DFT results

Al2GaAs3 (Cmc2_1, orthorhombic), (100) slab, film 12.0 angstroms in thickness
functional: r2SCAN
electron affinity: 3.84 eV

HfO2 (Pmn2_1, orthorhombic), (010) slab, film 10.2 angstroms in thickness
functional: PBEsol
electron affinity: 4.38 eV
expt.: HfO2 (phase not stated): electron affinity = 2.7 eV

In5P4Sb, slab model of the (010) surface, parent-cubic {110} orientation, with a thickness of about 11 Å
functional: LDA
electron affinity: 4.48 eV

Cr2YO6 (P-31m, trigonal), (11-20) slab, film 9.8 angstroms in thickness
functional: HSE12s
electron affinity: 5.10 eV

AlGaB2P4 (Cm, monoclinic), (010) slab, film 7.0 angstroms in thickness
functional: optB88-vdW
electron affinity: 4.83 eV

BiSeI (Pnma, orthorhombic), (010) slab, film 6.3 angstroms in thickness
functional: r²SCAN+D3(BJ)
electron affinity: 4.12 eV
expt.: BiSeI (Pnma): electron affinity = 4.1 eV (film, UPS ionisation energy minus the measured optical gap)

MgF2 (Pbcn), (010) surface, 5.6 Å film
functional: sX-LDA
electron affinity: 2.34 eV

InAl4P2As3 (Imm2), (100) surface, 4.0 Å film
functional: HSE06
electron affinity: 3.30 eV

AlGa2N2P (Imm2, orthorhombic), (100) slab, film 5.1 angstroms in thickness
functional: r2SCAN
electron affinity: 3.92 eV

WTe2, substitutional selenium impurity at the tellurium site in a sheet, Se doping level: 12.5%
functional: TPSS
remark: doubtful
electron affinity: 3.71 eV

CaTl2I4 (C2/m), (100) surface, 19.6 Å film
functional: TM
remark: doubtful: the cells may differ in a second way, such as a distortion that only some of them made, so their differences needn't come from the stated change
electron affinity: 2.98 eV

Ra2GeO4 (I4/mmm, tetragonal), (001) slab, film 20.0 angstroms in thickness
functional: PBEsol
electron affinity: 0.97 eV

ZrHf3S8, substitutional tellurium impurity at the sulfur site (next to 2 Hf and 1 Zr) in a sheet, substitution level 1/24
functional: WC
electron affinity: 5.21 eV

Ge2Si2C (Cm, monoclinic), (010) slab, film 7.2 angstroms in thickness
functional: PBEsol
electron affinity: 4.75 eV

TiHfTe4 (Imma, orthorhombic), (110) slab, film 11.0 angstroms in thickness
functional: HSE06
electron affinity: 5.02 eV

ScInN2 (P3m1), (11-20) surface, 5.3 Å film
functional: PBEsol
electron affinity: 3.67 eV